According to PET-MAD-S 1.6 (machine-learned potential), TiNb5N6 (titanium niobium nitride) in R32 has a Hill shear modulus of 189.2 GPa, a Young's modulus (Voigt–Reuss–Hill average) of 448.3 GPa, an elastic stiffness coefficient c11 of 489.5 GPa, an elastic stiffness coefficient c12 of 152.0 GPa, an elastic stiffness coefficient c13 of 64.82 GPa and an elastic stiffness coefficient c33 of 588.7 GPa. At the PET-OMat-S (machine-learned potential) level, intermetallic RuCoNiAl3 in P3m1 shows an average volume per atom of 12.4 Å³ per atom. At the PET-OMat-S (machine-learned potential) level, intermetallic Fe2Co3Pt3 in P4mm shows a bulk modulus K of 143 GPa. At the LDA level, ordered Ge0.75Si1.25C in Pm shows a density of electronic states g(E) within roughly 0.4 eV on either side of the Fermi level of 0.176 states/eV per atom. At the PBE0@PBE level, ordered MgS0.5Se0.5 in P3m1 shows a computed band gap of 4.27 eV. According to r2SCAN, Ge2HfSiO6 in I4mm (at 6 GPa) has a conduction-band effective mass of 0.35 m_e. At the GW (G0W0@PBE) level, cubic lead titanate (relaxed from Pm-3m) shows a computed band gap of 2.83 eV. In experiments on unstrained LaAlSi (body-centered tetragonal, LaPtGe-type, I41md), the highest zone-centre phonon is 422 cm⁻¹ (single crystal, 300 K, polarized Raman spectroscopy). According to PET-OMat-S (machine-learned potential), LaAlSi (lanthanum aluminum silicide) in I4_1md ((001)-plane biaxial strain: -1%) (remark: without LO-TO splitting) has a highest optical phonon frequency at Γ of 407 cm-1. When SiO2 (C2221) is measured, the volume is 15.08 Å³/atom (diffraction). According to MACE-MPA-0 (machine-learned potential), orthorhombic tridymite (silica) in C222_1 has an average volume per atom of 15.8 Å³ per atom. At the SCAN level, Ni2PI in Pmn2_1 (using the Cr2PI cell parameters) shows a density of electronic states g(E) within roughly 0.2 eV on either side of the Fermi level of 0.596 states/eV per atom. At the PBEsol level, SrAlSiH in P3m1 shows a ΔHf of -0.47 eV per atom. According to r2SCAN, CdZn2Se3 (cadmium zinc selenide) in P3m1 (+0.5% axial strain in the [11-20] direction) has an average volume per atom of 24.7 Å³ per atom. According to PBEsol, CdHgSTe in R3m (shear strain of +0.75% between the [1-100] and [0001] directions) has a ΔE vs. the undeformed cell of 0.060 meV per atom and a tangential stress of 0.086 GPa. At the PBEsol level, cubic YSn3 (-1.2% axial strain in the [111] direction) (remark: doubtful) shows a density of electronic states g(E) within roughly 0.2 eV on either side of the Fermi level of 0.484 states/eV per atom. According to PBEsol, rutile nickel fluoride (+2.4% biaxial strain in (001), no Poisson relaxation) has an average distance from each atom to its closest neighbor of 2.015 Å, a shortest Ni nearest-neighbour distance of 2.015 Å and a longest center-to-vertex distance in the Ni coordination polyhedron of 2.037 Å. According to PBEsol, ZrSi (zirconium monosilicide) in Fm-3m (using the ZrAs cell parameters) has a bulk modulus K of 104 GPa. At the rev-vdW-DF2 level, TaZrC2 in R-3m (on the lattice of HfZrC2) shows a density of electronic states g(E) within roughly 0.2 eV on either side of the Fermi level of 0.264 states/eV per atom. When ScN (Fm-3m) is measured, the volume is 11.39 Å³/atom (diffraction). At the LDA level, rock-salt scandium nitride shows an average volume per atom of 10.9 Å³ per atom. According to PBEsol+D3, KRbAu2 in Fm-3m (-2.4% biaxial strain in the (001) plane) has a ΔE vs. the undeformed cell of 2.605 meV per atom and an average of the two in-plane principal stresses (tension taken as positive) of -0.629 GPa. According to PBE, PtPd2Ni3Si3 (platinum palladium nickel silicide) in Amm2 ((010)-plane biaxial strain: +1.6%) has a cell length a of 3.565 Å, a lattice parameter b of 10.43 Å, a cell length c of 6.287 Å, a density of 9.496 g/cm^3, an average distance from each atom to its closest neighbor of 2.366 Å and a shortest Si nearest-neighbour distance of 2.314 Å. At the LDA level, Sr2HfSnO6 (strontium hafnium tin oxide) in P4/m (+2% biaxial strain in (001), no Poisson relaxation) shows a ΔE vs. the undeformed cell of 12.02 meV per atom and an average of the two in-plane principal stresses (tension taken as positive) of 6.999 GPa. According to TPSS, fluorite-type platinum dialuminide has a density of electronic states g(E) within roughly 0.2 eV on either side of the Fermi level of 0.390 states/eV per atom and an avg. Fermi velocity vF of 10.03 10⁵ m/s. At the AM05 level, antiperovskite ZnCo3C (treated as non-magnetic) (remark: doubtful) shows a density of electronic states g(E) within roughly 0.4 eV on either side of the Fermi level of 0.983 states/eV per atom. According to PBEsol, SrPt2As2 in P4/nmm (+3% biaxial strain in the (001) plane, other dimensions held) has an average distance from each atom to its closest neighbor of 2.730 Å, a shortest As nearest-neighbour distance of 2.547 Å and a longest center-to-vertex distance in the As coordination polyhedron of 2.610 Å. At the LDA level, CdGeAs2 in R3m (at 12 GPa) shows a density of electronic states g(E) within roughly 0.2 eV on either side of the Fermi level of 0.237 states/eV per atom and an avg. Fermi velocity vF of 4.761 10⁵ m/s. According to PBE, TiWCu2S4 (titanium tungsten copper sulfide) in P3m1 (at 1 GPa) has a computed band gap of 0.00 eV. When unstrained Ge2Sb2Te5 (hexagonal, P-3m1) is measured, the optical gap is 0.5 eV. According to GLLB-SC, trigonal GST (shear strain of +3.6% between the [0001] and [1-100] directions) has a computed minimum vertical band gap of 0.499 eV. At the PBE level, MoV4N5 (molybdenum vanadium nitride) in R-3m (at 8 GPa) shows a density of electronic states g(E) within roughly 0.2 eV on either side of the Fermi level of 0.787 states/eV per atom. At the r2SCAN level, TlInP2 (thallium indium phosphide) in R3m ((11-20)-plane biaxial strain: -1%) shows a ΔE vs. the undeformed cell of 1.982 meV per atom and an average of the two in-plane principal stresses (tension taken as positive) of -1.211 GPa. At the PBE+D3 level, Al3PAs2 in P3m1 shows an average volume per atom of 22.3 Å³ per atom. According to PBE, LaYO3 in P3m1 (-0.75% uniaxial strain along [1-100]) has a cell length a of 3.801 Å, a cell length c of 6.059 Å, a density of 6.000 g/cm^3, an average distance from each atom to its closest neighbor of 2.330 Å, a shortest Y nearest-neighbour distance of 2.231 Å and a longest center-to-vertex distance in the Y coordination polyhedron of 2.247 Å. According to PET-OMAD-S (machine-learned potential), ZrTi3Si2Ge2 in Pm has a ΔHf of -0.80 eV per atom.